First-principles data

Within r2SCAN+rVV10, BaTaO2F3 in P21 is found to have a shear elastic modulus of 15 GPa and a Young's modulus of elasticity of 41 GPa.

Within r2SCAN+rVV10, PtThF6 in I41/a is found to have a crystal density of 7.28 g/cm^3, an energy relative to competing phases of 178 meV/atom and a cohesive energy of the solid of 5.29 eV atom⁻¹.

rubidium tetrafluoroaluminate in P4/mmm was studied in r²SCAN, where its mean atomic volume equals 14 Å³ per atom. Experiment gives it a volume of 14.07 Å³/atom (diffraction).

CuGa2AlO5 in P-6m2 was studied in HSE, where its net magnetization equals 0.0 Bohr magnetons per atom.

Cu13Ti5Se16 in I-42m was studied in r2SCAN+rVV10, where its theoretical E_gap equals 0.0 eV.

CuAsSe2 in Cm was studied in r2SCAN+rVV10, where its net magnetization equals 0.0 Bohr magnetons per atom.

ScFeCo3B4 in Pmn21 was studied in GGA-PBE, where its enthalpy of formation equals -0.5 eV atom⁻¹.

Within r²SCAN, InVO3 in Pmmn is found to have a maximum local moment m_max of 0.75 μB.

Within r2SCAN+rVV10, SrEuS2 in R-3m is found to have a crystal density of 4.82 g/cm^3, an energy relative to competing phases of 15 meV/atom, a cohesive energy of the solid of 5.10 eV atom⁻¹ and a N(E_F) of 0.27 per eV per atom.

Within r²SCAN, NaZr2TiF11 in C2/m is found to have a mean atomic volume of 15 Å³ per atom.

Within r2SCAN+rVV10, cuprous sulfide in P4/nmm is found to have a bulk modulus K of 32 GPa.

Within r²SCAN, Nb2WB2 in P4/mbm is found to have a mean atomic volume of 12 Å³ per atom.

CsCl-type iron monosilicide was studied in HSE06 with spin-orbit coupling, where its E_g(HSE06) − E_g(HSE06+SOC) equals 0.00 eV.

Within r²SCAN, LiReO2F4 in C2221 is found to have an enthalpy of formation of -2.4 eV atom⁻¹.

CoPd5P in P4/mmm was studied in r²SCAN, where its crystal density equals 10.09 g/cm^3, its energy relative to competing phases equals 16 meV/atom, its cohesive energy of the solid equals 4.39 eV atom⁻¹ and its N(E_F) equals 0.28 per eV per atom.

Within HSE, tetragonal PbTiO3 in P4mm is found to have a theoretical smallest valence-to-conduction band separation at the same k-point of 3.96 eV, a crystal density of 7.41 g/cm^3 and an energy relative to competing phases of -15 meV/atom. Experimentally, PbTiO3 (P4mm) has a density of 7.999 g/cm³ (tetragonal, single crystal).